DFT results

formula	symmetry	system	method	remark	result	experiment
rhombohedral ZrGeO$_4$	R$\bar{3}$m	-	PET-OMat-S (machine-learned potential)	-	lowest optical phonon frequency at Γ (imaginary shown as negative) -90.98 1/cm	-
In3PAsSb	Cm	-3.6% biaxial strain in the (001) plane, other dimensions held	DFT-PBE	-	mean nearest-neighbor separation 2.597 Å; minimum distance from P to its nearest neighbors 2.527 Å; d$_{max}$ from P to its first coordination shell 2.569 Å	-
tetragonal NbLaO$_4$	P$\bar{4}$m2	-	DFT-PBE	-	E$_f$ -2.79 eV per atom	-
trigonal Si$_5$Ge$_7$	P3	-	PET-OMAD-S (machine-learned potential)	-	bulk modulus 73 GPa	-
tetragonal TaVC$_2$	P4/mmm	-	PET-OMat-S (machine-learned potential)	-	shear modulus (VRH average) 190.3 GPa; aggregate Young's modulus Y (VRH) 471.1 GPa; elastic stiffness c11 551.3 GPa; elastic stiffness c12 208.9 GPa; elastic stiffness c13 136.1 GPa; elastic stiffness c33 630.3 GPa	-
orthorhombic Al$_2$MgO$_4$	Imma	(010) plane strained biaxially by +2.4%, remaining dimensions unchanged	PET-OMat-S (machine-learned potential)	without LO-TO splitting	highest-frequency Γ mode without LO–TO splitting 699 1/cm	unstrained Al2MgO4 (cubic spinel, Fd-3m): highest zone-centre phonon = 768 cm⁻¹ (single crystal, confocal Raman)
BaFe2TiO6	R3	-	PBE+U	-	largest on-site spin moment 4.096 μB	-
α-Zr	P63/mmc	+3% biaxial strain in the (10-10) plane	PET-OMat-S (machine-learned potential)	without LO-TO splitting	highest-frequency Γ mode without LO–TO splitting 114 1/cm	-
monoclinic Pb$_4$C$_3$Ge	Cm	-	DFT-PBE	-	average volume per atom 21.2 Å^3/atom	-
W3MoS8	Imm2	+1.5% biaxial strain in the (010) plane	DFT (LDA)	doubtful	electron band mass 0.57 m0	-
V2MoO6	P42/mnm	-	DFT-PBEsol	-	theoretical band gap 0.00 eV	-
orthorhombic VTi$_3$O$_8$	Cmmm	biaxially strained by -2.4% in the (100) plane	DFT-PBEsol	doubtful: the average over energy may be far from the value at the Fermi level itself, and can even change the other way	electronic density of states near the Fermi level (within about 0.4 eV) 0.289 states/eV per atom; spin polarization around the Fermi energy 79.43 %	-
hexagonal GaTe	-	-	revPBE+D3(BJ)	-	average volume per atom 29.7 Å^3/atom	GaTe (C2/m): volume = 29.94 Å³/atom (diffraction)
GeSSe	-	freestanding sheet	LAK	-	theoretical smallest direct gap 1.267 eV	-
monoclinic RuTaSe$_4$	P2$_1$/c	-	DFT-PBEsol	-	average volume per atom 19.4 Å^3/atom	-
monoclinic GeSi$_5$	Cm	biaxially strained by -1.2% in the (001) plane	DFT-r2SCAN	-	strain energy per atom 4.126 meV atom⁻¹; mean in-plane stress σ$_∥$ (positive = tensile) -2.516 GPa	-
rhombohedral NiRuW$_4$	R$\bar{3}$m	-	SevenNet-l3i5 (machine-learned potential)	doubtful: it relaxed to a cell whose proportions differ from the given one's by over 8%	lowest optical phonon frequency at Γ (imaginary shown as negative) -54.32 1/cm	-
4H-SiC	P6$_3$mc	under 2 GPa	RPBE	-	average volume per atom 10.6 Å^3/atom	SiC (R3m) at ambient pressure: volume = 10.33 Å³/atom (diffraction)
trigonal ordered SnS$_{1.25}$Se$_{0.75}$	P3m1	biaxially strained by +1.6% in the (0001) plane	MACE-MPA-0+D3(BJ) (machine-learned potential)	-	strain energy per atom 5.255 meV atom⁻¹; mean in-plane stress σ$_∥$ (positive = tensile) 2.150 GPa	-
RhCo2Pt3	P4/mmm	-	optB86b-vdW	-	electronic density of states near the Fermi level (within about 0.2 eV) 1.383 states/eV per atom; spin polarization around the Fermi energy -17.32 %; largest on-site spin moment 1.889 μB	-
monoclinic GeSi$_2$N$_4$	Cc	biaxially strained by -1% in the (001) plane	HSE06@PBE	-	theoretical smallest direct gap 4.977 eV	-
cubic BN	F$\bar{4}$3m	-	GW (G0W0@PBE)	-	theoretical smallest direct gap 11.00 eV	BN (hexagonal (h-BN), P63/mmc): smallest direct gap = 6.45 eV (film, doped, 300 K, photocurrent excitation spectroscopy)
trigonal ordered In$_{0.125}$Ga$_{0.875}$Se	P3m1	-	HSE06@PBE	-	theoretical smallest direct gap 1.305 eV	-
CdSnS$_2$	-	freestanding sheet	vdW-DF-cx	doubtful	valence band maximum below the vacuum level 5.90 eV	-